PBEsol predicts that Hf<sub>3</sub>Nb<sub>2</sub>WN<sub>6</sub> (space group Cmmm) (at 10 GPa) has an electronic DOS in a window of about ±0.4 eV centered on the Fermi energy of 0.415 states/eV per atom. PBE predicts that SnZn<sub>3</sub>O<sub>4</sub> (space group P3m1) (remark: doubtful: it includes the strain energy of another functional's geometry) has a ΔE<sub>f</sub> of -1.2 eV/atom. PBEsol predicts that Ga<sub>5</sub>InN<sub>6</sub> (space group P4/mmm) has a B<sub>0</sub> of 211 GPa. r2SCAN gives BiNbSe<sub>4</sub> (space group Cmmm) an atomic volume of 28 Å³ per atom. AM05 predicts that SnGeSi<sub>2</sub>O<sub>8</sub> (space group P2/m) has a CBM effective mass of 0.28 m0. r2SCAN predicts that ordered Ga<sub>0.125</sub>Al<sub>0.875</sub>P (space group Pm) has a CBM effective mass of 0.33 m0. PBEsol predicts that Li<sub>4</sub>MgCdO<sub>4</sub> (space group C2/m) (on the lattice of Li4MgGeO4) has a calculated E<sub>g</sub> of 1.3 eV. PBE predicts that ordered SnSe<sub>0.5</sub>Te<sub>0.5</sub> (space group R-3m) has a ΔE<sub>f</sub> of -0.4 eV/atom. SevenNet-0 (machine-learned potential) gives In2GeSiO7 (space group Cm) a Voigt–Reuss–Hill shear modulus of 48.07 GPa, an E<sub>VRH</sub> of 128.8 GPa, a ν<sub>VRH</sub> of 0.340, a longitudinal wave speed c<sub>L</sub> in a polycrystal of 6.194 km s⁻¹, a polycrystalline shear wave velocity of 3.051 km s⁻¹ and a Debye temperature (elastic) of 434.5 K. rev-vdW-DF2 predicts that HfSiC2 (space group R3m) has an atomic volume of 13 Å³ per atom. PET-OMat-S (machine-learned potential) predicts that orthorhombic cobalt diantimonide has a ΔE<sub>f</sub> of -0.1 eV/atom. As measured, CoSb2 (P21/c) has a formation enthalpy of -13 kcal/mol, or -0.188 eV/atom (single crystal, 298 K). vdW-DF-cx gives HfTa<sub>2</sub> (space group Fd-3m) a lowest zone-center optical phonon frequency (negative if imaginary) of 39.74 cm^-1. r2SCAN gives rocksalt potassium bromide (space group Fm-3m) an atomic volume of 36 Å³ per atom. Measurements on KBr (Fm-3m) find a volume of 35.69 Å³/atom (diffraction). PBEsol gives Ag<sub>3</sub>AuCu<sub>2</sub>Sn<sub>2</sub> (space group Amm2) (-1.5% biaxial strain in the (001) plane) a lattice parameter a of 4.528 Å, a b of 5.830 Å, a lattice parameter c of 10.16 Å, a density ρ of 10.96 g/cm3, an average distance from each atom to its closest neighbor of 2.769 Å and a distance from copper to the closest atom in its first coordination shell of 2.668 Å. LDA predicts that ZrSi<sub>2</sub>O<sub>6</sub> (space group C222) has an atomic volume of 17 Å³ per atom. BLYP+D3 gives phenacite-type germanium nitride (+1% uniaxial strain along [0001]) a calculated E<sub>g</sub> (direct) of 1.811 eV. LDA predicts that VSnS<sub>2</sub>Se<sub>2</sub> (space group P3m1) has a calculated E<sub>g</sub> of 0.0 eV. PBE+D3(BJ) predicts that BiSbSe3 (space group Cm) has a density ρ of 7.037 g/cm3, an average distance from each atom to its closest neighbor of 2.718 Å, a lattice parameter a of 14.62 Å, a b of 4.003 Å, a lattice parameter c of 9.180 Å and an angle between the a and c axes of the conventional cell of 93.89 deg. TPSS gives B20 nickel monosilicide (space group P2<sub>1</sub>3) a calculated E<sub>g</sub> of 0.0 eV. When NiSi (Pnma) is measured, the band gap is 0 eV (a metal, no gap). HSEsol gives an isolated sheet of Re2S3Se (remark: doubtful: this k-mesh is coarse for a metal) a vacuum work function of 4.5 eV. PBEsol gives ordered PtIn<sub>1.25</sub>Ga<sub>0.75</sub> (space group P-43m) (remark: doubtful) an electronic DOS in a window of about ±0.4 eV centered on the Fermi energy of 0.355 states/eV per atom. PBEsol predicts that Sc<sub>2</sub>CuSnN<sub>4</sub> (space group P-6m2) has a calculated E<sub>g</sub> of 0.0 eV. PBE gives MgCu<sub>5</sub>O<sub>6</sub> (space group Cm) an average Cu-site bond length (4 nearest neighbors) of 1.970 Å. LDA gives boron nitride (space group Fmm2) (-0.75% biaxial strain in the (010) plane) an atomic volume of 9 Å³ per atom. When unstrained BN (F-43m) is measured, the volume is 5.91 Å³/atom (diffraction).